Calculated properties

Mg4Pt3In (space group P4/mmm, no. 123) / PBEsol / energy of formation -0.64 eV/atom
ordered PbAs0.5P0.5 (space group Amm2, no. 38) / BEEF-vdW / density of states within about 0.4 eV of the Fermi level 0.388 states/eV per atom
K2Ca2SbBi (space group P4mm, no. 99) / rSCAN (remark: doubtful: it includes the strain energy of another functional's geometry) / energy of formation -0.91 eV/atom
Ag2Al2GeO6 (space group C2/m, no. 12) / r²SCAN-L / calculated band gap 1.45 eV
KAu2P (space group I-42d, no. 122), -0.75% biaxial strain parallel to (001) / HSE06 (remark: doubtful) / calculated smallest direct gap 1.362 eV / hole mass (harmonic mean over directions) 0.305 m_e / energy relative to the unstrained cell 0.237 meV/atom / mean in-plane stress, positive in tension -0.154 GPa
C6H5BrN2 (space group P-1, no. 2) / HSE06+D3 / calculated smallest direct gap 3.052 eV
Zr3Sb4 (space group I4/mmm) / vdW-DF3-opt1 (remark: doubtful: it includes the strain energy of another functional's geometry) / energy of formation -0.59 eV/atom
Sn (space group Cmcm, no. 63), +1.5% biaxial strain parallel to (001) / LDA / calculated band gap 0.00 eV; vs lab value: unstrained Sn (Fd-3m): band gap = 0 eV (at an unstated temperature)